Calculated properties

tetragonal europium orthoniobate by r²SCAN → formation energy -3.15 eV per atom
O4 Se1 Te1 (Pmmn, orthorhombic) by r2SCAN+rVV10 → formation energy -0.86 eV per atom
In1 N1 Sr4 (Cmcm, orthorhombic) by r2SCAN+rVV10 → formation energy -0.57 eV per atom
CaIrAs (P213) by r²SCAN → formation energy -0.85 eV per atom
La1 N6 Y5 (C2/m, monoclinic) by r²SCAN → formation energy -1.85 eV per atom
C19H16ClRh (C2, monoclinic) by r2SCAN+rVV10 → formation energy 0.00 eV per atom
La6P5Te (C2/m) by r2SCAN+rVV10 → formation energy -1.86 eV per atom
C21H44LiN3Si2 (P1, triclinic) by r2SCAN+rVV10 → formation energy -0.20 eV per atom
Cu3 Ga1 Te4 (R3m, rhombohedral) by r2SCAN+rVV10 → formation energy -0.14 eV per atom
Cu3 F12 Sb1 (Im-3m, cubic) by r²SCAN → formation energy -1.96 eV per atom
Cu2 F5 Li1 (Cmcm, orthorhombic) by r2SCAN+U → formation energy -2.16 eV per atom
CaIr4Ge2 (P42/mnm) by r²SCAN → formation energy -0.48 eV per atom
HfIrZn2 (Pmmn) by r²SCAN → formation energy -0.55 eV per atom
Al2 Th1 (Fd-3m, cubic) by r²SCAN → formation energy -0.44 eV per atom [lab value: Al2 Th1 (P6/mmm): formation enthalpy -140 kJ/mol, or -0.485 eV/atom (298 K, direct synthesis calorimetry)]
Ba2Sc2Sb2S (I4/mmm) by r2SCAN+rVV10 → formation energy -1.45 eV per atom
SrPd2InSn (P21/m) by r²SCAN → formation energy -0.73 eV per atom
Fe1 K1 Mg1 O8 P2 (P2_1/c, monoclinic) by r2SCAN+U → formation energy -2.56 eV per atom
Ir6 W1 Zr1 (P-6m2, hexagonal) by r²SCAN → formation energy -0.59 eV per atom
Au2 Ca3 La2 (C2/m, monoclinic) by r²SCAN → formation energy -0.51 eV per atom
C20H36N4O10 (P-1) by r2SCAN+rVV10 → formation energy -0.45 eV per atom
Bi2 Fe1 Hf2 Pt1 (I-42d, tetragonal) by r²SCAN → formation energy -0.40 eV per atom
Li1 O12 P4 Rh1 (C2/c, monoclinic) by r²SCAN → formation energy -2.13 eV per atom
Au1 S2 V1 (R-3m, rhombohedral) by r²SCAN → formation energy -0.82 eV per atom
Nb2 Ta1 W1 (Fm-3m, cubic) by r²SCAN → formation energy -0.01 eV per atom